Compound  Space group  Case  Method  Remark  Result  measured
cubic GaIrTiZn  F-43m  -  MACE-MPA-0 (machine-learned potential)  -  formation enthalpy -0.50 eV per atom  -
orthorhombic Se4Si3  Pbam  +0.8% axial strain in the [010] direction  r²SCAN  -  maximum first-shell bond length around silicon 3.031 Å; average strain perpendicular to the loading direction -0.006 %  -
SnHfGe2  P3m1  -  revTPSS  -  N(E) within ~0.4 eV of EF 0.262 states/eV per atom  -
tetragonal Cs2Li2SeTe  P4mm  -  r²SCAN  doubtful  electron effective mass m* 0.76 m0  -
LaCr2SiGeC  P4mm  -  r²SCAN  doubtful: the cells may be in different spin or electronic states, so their differences needn't come from the stated change  ω_max(Γ) of the simulation cell 591.7 cm⁻¹  -
monoclinic scandium vanadate  P2/c  -  LDA  -  harmonic mean of the directional hole effective masses 1.297 m0; relative energy vs. the I41/a polymorph 10.27 meV/atom  -
cubic MoRu3  Pm-3m  -  SevenNet-0 (machine-learned potential)  -  V/N 14.5 Å^3/atom  -
VRh3  Pm-3m  -  HSE06  -  N(E) within ~0.4 eV of EF 0.422 states/eV per atom; ω_max(Γ) of the simulation cell 297.9 cm⁻¹  -
monoclinic AgS2Y  P2/m  -  LDA  -  computed band-gap energy 1.61 eV  -
orthorhombic tungsten diphosphide  -  ε_biax = -1% in the (001) plane  r²SCAN  -  V/N 14.6 Å^3/atom  unstrained WP2 (Cmc21): volume = 14.64 Å³/atom (diffraction)
rhombohedral Ag2In  R3m  -  PET-OMAD-S (machine-learned potential)  -  formation enthalpy 0.03 eV per atom  -
trigonal CGaNbTi  P-3m1  -  PET-OMat-S (machine-learned potential)  -  formation enthalpy -0.67 eV per atom  -
tetragonal Br5In2K3  I4/mmm  +1.12% shear deformation between [110] and [001]  PET-OMat-S (machine-learned potential)  without LO-TO splitting  highest Γ-point phonon frequency 127 cm⁻¹  -
hexagonal CuHfZn  P-6m2  -  HSE06  -  N(E) within ~0.2 eV of EF 0.566 states/eV per atom; average band velocity magnitude at EF 5.211 10⁵ m/s  -
NdHI2  P63/mmc  on the lattice of LaHI2  HSE12s  doubtful  computed band-gap energy 3.52 eV  -
Ag5Si  P-62m  -  SOGGA11  -  formation enthalpy 0.12 eV per atom  -
triclinic Br4ClIIn2  P1  -  HSE06+D3(BJ)  -  V/N 30.9 Å^3/atom  -
rhombohedral aluminium carbide  -  +1.12% shear deformation between [1-100] and [0001]  LDA  -  strain energy 0.482 meV/atom; shearing stress 1.230 GPa  -
orthorhombic HfPdSi  Pnma  -  PBEsol+DMFT  -  largest long-lived d-shell local moment in the paramagnetic state 0.022 Bohr magnetons; maximum instantaneous local moment of a d shell 0.802 Bohr magnetons; effective mass enhancement 1.008  -
monoclinic Se5V2  C2/c  -  HSE06  -  magnetic moment 0.57 μB per atom  -
CsO3I  R3m  -  HSE06+BSE  -  ground-state direct-exciton binding energy 0.904 eV; lowest bright exciton energy 3.658 eV; 589 nm refractive index with excitonic contributions included 1.949  -
tetragonal Ag2LaY  P4/mmm  -  optPBE-vdW  -  N(E) within ~0.2 eV of EF 0.911 states/eV per atom; average band velocity magnitude at EF 3.919 10⁵ m/s  -
Ba4LiZn  P4/mmm  -  optPBE-vdW  -  formation enthalpy -0.08 eV per atom  -
orthorhombic Rh2W  Immm  -  PET-OMat-S (machine-learned potential)  -  V/N 14.7 Å^3/atom  -
tetragonal AgCdCuSe4Si  I-4  -  PBEsol  -  formation enthalpy -0.34 eV per atom  -
tetragonal AlKO4Sn  I-4  -  r2SCAN+D3(BJ)-ATM  -  lowest zone-centre optic mode frequency (negative when imaginary) 103.5 cm⁻¹; direction-averaged optical dielectric constant 2.629; directionally averaged long-wavelength refractive index 1.621; Δn (ne − no) -0.015  -
tetragonal CuIrZn4  P4/mmm  -  PET-OMAD-S (machine-learned potential)  -  V/N 15.9 Å^3/atom  -
hexagonal sodium yttrium oxide  P63/mmc  -  r²SCAN  -  V/N 14.0 Å^3/atom  NaYO2 (C2/c): volume = 13.62 Å³/atom (diffraction)
hexagonal beryllium nitride  -  ε_biax = -1.2% in the (0001) plane  HSE06  -  lattice parameter a 2.794 Å; lattice parameter c 9.737 Å; D_calc 2.776 g/cm³; ⟨dNN⟩ 1.671 Å; shortest Be–X distance (X in the first shell) 1.613 Å; maximum first-shell bond length around beryllium 1.784 Å  unstrained Be3N2 (hexagonal high-temperature form, P63/mmc): a = 2.841, c = 9.693 Å; unstrained Be3N2 (β, P63/mmc): density = 2.696 g/cm³ (pycnometric)
Fe2Al3Ga  C2  +1% biaxial strain in the (001) plane  r²SCAN  -  strain energy 2.587 meV/atom; avg. in-plane stress (+ = tension) 3.218 GPa  -
orthorhombic AlZn3Zr2  Pmm2  -  r²SCAN  -  lowest zone-centre optic mode frequency (negative when imaginary) 101.7 cm⁻¹  -
Pb6SSe3Te2  C2/m  -  PBEsol  without LO-TO splitting  highest Γ-point phonon frequency 161 cm⁻¹  -